Computed values

formula, symmetry, system, functional, remark, result, expt.
Hf1 O8 Si1 Zn4, I-4, "neutral Hf_i center, 28-atom cell", HSE06@PBE, -, theoretical maximum bandgap in the neighbourhood of the Fermi energy 1.310 eV; theoretical ε(lowest unoccupied) − ε(highest occupied) 1.266 eV, -
Mo4 S6 Se1 Te1, Cm, "neutral Se_S center (site 4 of 6), 24-atom cell", GFN1-xTB (tight binding), doubtful: it relaxed to a cell whose proportions differ from the given one's by over 8%, theoretical maximum bandgap in the neighbourhood of the Fermi energy 0.845 eV; theoretical ε(lowest unoccupied) − ε(highest occupied) 0.845 eV, -
Pb4 Se5 Sn1, C2/m, "neutral V_Pb center (site 2 of 2), 30-atom cell", HSE, "doubtful: the moment doesn't fit the electron count, so bands are partly filled on this k-mesh", theoretical maximum bandgap in the neighbourhood of the Fermi energy 0.466 eV; theoretical ε(lowest unoccupied) − ε(highest occupied) 0.000 eV; total spin moment per cell 0.990 μ_B; largest single-site spin moment (m_max) 0.081 μ_B, -
Al1 In3 P4, P-43m, "Hg_Al center, 1 in 4", MS2, -, theoretical maximum bandgap in the neighbourhood of the Fermi energy 1.336 eV; theoretical ε(lowest unoccupied) − ε(highest occupied) 0.000 eV, "Al1 In3 P4 (alloy, P63mc): band gap 2.05 eV (nanostructure, 300 K, cathodoluminescence)"
rutile MgF2, P42/mnm, "neutral H interstitial, 24-atom cell", HSEsol, doubtful, theoretical maximum bandgap in the neighbourhood of the Fermi energy 3.982 eV, undoped MgF2 (P42/mnm): band gap 12.0 eV
NaLiTa2O6, R3, -, HSE, -, theoretical maximum bandgap in the neighbourhood of the Fermi energy 4.800 eV; theoretical ε(lowest unoccupied) − ε(highest occupied) 4.800 eV, -
calcite-type chromium(III) borate, -, -, HSE, -, theoretical maximum bandgap in the neighbourhood of the Fermi energy 4.105 eV; theoretical ε(lowest unoccupied) − ε(highest occupied) 4.105 eV; largest single-site spin moment (m_max) 2.933 μ_B, -
chalcopyrite silver indium telluride, -, "neutral Te_In center, 32-atom cell", r²SCAN, -, theoretical maximum bandgap in the neighbourhood of the Fermi energy 0.303 eV; theoretical ε(lowest unoccupied) − ε(highest occupied) 0.000 eV, "undoped AgInTe2 (chalcopyrite, I-42d): band gap 0.96 eV"
Br1 Mo1 Te4, -, "neutral V_Mo center in a sheet, 36-atom cell", HSE06@PBE, -, theoretical maximum bandgap in the neighbourhood of the Fermi energy 1.323 eV; theoretical ε(lowest unoccupied) − ε(highest occupied) 1.323 eV, -
gamma-silicon nitride, -, -, vdW-DF, -, theoretical maximum bandgap in the neighbourhood of the Fermi energy 3.521 eV; theoretical ε(lowest unoccupied) − ε(highest occupied) 3.521 eV, "band gap 4.8 eV (cubic spinel, powder, soft X-ray absorption and emission spectroscopy)"
Al4 As1 P3, R3m, -, PBE0@PBE, -, theoretical maximum bandgap in the neighbourhood of the Fermi energy 2.683 eV; theoretical ε(lowest unoccupied) − ε(highest occupied) 2.683 eV, -
FeSi-type ruthenium monosilicide, -, "Ge_Si center, 1 in 16", HSE06@PBE, -, theoretical maximum bandgap in the neighbourhood of the Fermi energy 0.727 eV; theoretical ε(lowest unoccupied) − ε(highest occupied) 0.727 eV, undoped RuSi (P213): band gap 0.26 eV (electrical transport)
Mg2Zr3O8, P63mc, -, PBE0@PBE, -, theoretical maximum bandgap in the neighbourhood of the Fermi energy 6.782 eV; theoretical ε(lowest unoccupied) − ε(highest occupied) 6.782 eV, -
tetragonal scheelite KO4I, -, "Se_I center, 1 in 4", LDA, doubtful, theoretical maximum bandgap in the neighbourhood of the Fermi energy 1.899 eV, -
Ag2 Al1 In1 Se4, I-4, "Ge_Al center, 1 in 4", RPBE, -, theoretical maximum bandgap in the neighbourhood of the Fermi energy 0.355 eV; theoretical ε(lowest unoccupied) − ε(highest occupied) 0.000 eV, -
Ga1 In1 S1 Se1, -, "Ge_Ga center in a sheet, 1 in 9", HSE, "doubtful: the k-mesh, or the interpolation on it, may be too coarse", theoretical maximum bandgap in the neighbourhood of the Fermi energy 1.103 eV; total spin moment per cell 1 μ_B; largest single-site spin moment (m_max) 0.169 μ_B, -